According to GGA-PBEsol, HfZr2Nb2N5 (I4mm) has a ρ of 9.162 g/cm^3, an average nearest-neighbor distance ⟨dNN⟩ of 2.215 Å, a length of lattice vector a of 3.159 Å, a c lattice constant of 22.41 Å and a mean distance d_avg of the 6 nearest atoms from the Zr site of 2.239 Å.
According to GGA-PBEsol, Pd4SiGe (P-6m2) has a ρ of 10.21 g/cm^3, an average nearest-neighbor distance ⟨dNN⟩ of 2.538 Å, a length of lattice vector a of 4.213 Å, a c lattice constant of 5.573 Å and a Pd-site bond distance averaged over the first neighbor shell of 2.756 Å.
According to GGA-PBEsol, orthorhombic CdGe₈Ni (C222) has a ρ of 6.925 g/cm^3, an average nearest-neighbor distance ⟨dNN⟩ of 2.498 Å, a length of lattice vector a of 5.972 Å, a cell parameter along the b axis of 10.04 Å, a c lattice constant of 6.016 Å and a Ge-site bond distance averaged over the first neighbor shell of 2.471 Å.
According to GGA-PBEsol, orthorhombic Ag₂CdSe₄Si (Ama2) has a ρ of 5.576 g/cm^3, an average nearest-neighbor distance ⟨dNN⟩ of 2.408 Å, a length of lattice vector a of 8.406 Å, a cell parameter along the b axis of 8.391 Å and a c lattice constant of 11.35 Å.
At the GGA-PBE level, hexagonal trilithium phosphide (P6/mmm) shows a ρ of 1.092 g/cm^3, an average nearest-neighbor distance ⟨dNN⟩ of 2.451 Å, a length of lattice vector a of 4.374 Å, a c lattice constant of 4.751 Å and a mean distance d_avg of the 8 nearest atoms from the P site of 2.488 Å. As measured, Li3P (hexagonal, P63/mmc) has a density of 1.44 g/cm³ (calculated from X-ray cell).
According to GGA-PBEsol, ScAg2Mg (Fm-3m) (-2.4% biaxial strain in the (110) plane) has a ρ of 6.635 g/cm^3, an average nearest-neighbor distance ⟨dNN⟩ of 2.805 Å, a d_min(Sc–first shell) of 2.823 Å, a maximum distance from Sc to its first-shell neighbors of 2.880 Å and a relative change in the (110) interplanar spacing of 1.792 %.
According to GGA-PBE, orthorhombic GeSc₂Se₂Te₂ (Pmm2) has a ρ of 5.095 g/cm^3, an average nearest-neighbor distance ⟨dNN⟩ of 2.756 Å, a length of lattice vector a of 5.666 Å, a cell parameter along the b axis of 5.740 Å, a c lattice constant of 11.54 Å and a Sc-site bond distance averaged over the first neighbor shell of 2.834 Å.
According to r2SCAN+D3(BJ), rhombohedral Bi₈S₉ (R3̄m) has a ρ of 7.063 g/cm^3, an average nearest-neighbor distance ⟨dNN⟩ of 2.806 Å, a length of lattice vector a of 4.071 Å, a c lattice constant of 96.33 Å and a S-site bond distance averaged over the first neighbor shell of 2.857 Å.
According to rev-vdW-DF2, tetragonal SeSn₂Te (P4mm) has a ρ of 6.748 g/cm^3, an average nearest-neighbor distance ⟨dNN⟩ of 3.056 Å, a length of lattice vector a of 4.254 Å, a c lattice constant of 6.037 Å and a mean distance d_avg of the 8 nearest atoms from the Sn site of 3.199 Å.
According to r2SCAN meta-GGA, B-diniobium pentoxide (C2/c) has a ρ of 5.225 g/cm^3, an average nearest-neighbor distance ⟨dNN⟩ of 1.859 Å, a length of lattice vector a of 12.80 Å, a cell parameter along the b axis of 4.891 Å, a c lattice constant of 5.577 Å and a β (conventional cell) of 104.5 deg. As measured, it has a density of 5.29 g/cm³ (B, X-ray) and a = 12.73 Å (crystal structure determination, on the paper's own axes).
At the GGA-PBEsol level, stishovite (silicon(IV) oxide) (P4₂/mnm) shows a ρ of 4.228 g/cm^3, an average nearest-neighbor distance ⟨dNN⟩ of 1.768 Å, a length of lattice vector a of 4.194 Å, a c lattice constant of 2.683 Å and a mean distance d_avg of the 4 nearest atoms from the Si site of 1.768 Å. Experiment gives it a density of 4.29 g/cm³ (stishovite, quenched, zero pressure) and a = 4.177, c = 2.665 Å (diffraction).
According to GGA-PBE, TiGeO4 (P-4m2) has a ρ of 4.981 g/cm^3, an average nearest-neighbor distance ⟨dNN⟩ of 1.857 Å, a length of lattice vector a of 3.313 Å, a c lattice constant of 5.604 Å and a mean distance d_avg of the 4 nearest atoms from the Ti site of 1.857 Å.
At the GGA-PBEsol level, cubic elemental iron (Fm3̄m) (remark: doubtful) shows a ρ of 9.422 g/cm^3, an average nearest-neighbor distance ⟨dNN⟩ of 2.405 Å, a length of lattice vector a of 3.402 Å and a mean distance d_avg of the 12 nearest atoms from the Fe site of 2.405 Å. Experimentally, Fe (Fm-3m) has a = 3.577 Å (nanostructure). Experimentally, Fe (bcc, Im-3m) has a density of 7.874 g/cm³ (293 K).
According to GGA-PBEsol, rhombohedral Al₂Ga₃N₃Sb₂ (R3m) has a ρ of 5.521 g/cm^3, an average nearest-neighbor distance ⟨dNN⟩ of 2.087 Å, a length of lattice vector a of 3.134 Å, a c lattice constant of 58.22 Å and a mean distance d_avg of the 4 nearest atoms from the N site of 1.931 Å.
According to GGA-PBEsol, rhombohedral Al₂Ga₅LaO₁₂ (R3) has a ρ of 6.002 g/cm^3, an average nearest-neighbor distance ⟨dNN⟩ of 1.933 Å, a length of lattice vector a of 5.081 Å, a c lattice constant of 27.23 Å and a mean distance d_avg of the 6 nearest atoms from the La site of 2.411 Å.
According to GGA-PBEsol, defect chalcopyrite manganese gallium sulfide (AFM, alternating (101) planes) has a ρ of 3.620 g/cm^3 and an average nearest-neighbor distance ⟨dNN⟩ of 2.314 Å. In experiments on MnGa2S4 (α, C2/c), the density is 3.6 g/cm³ (X-ray density).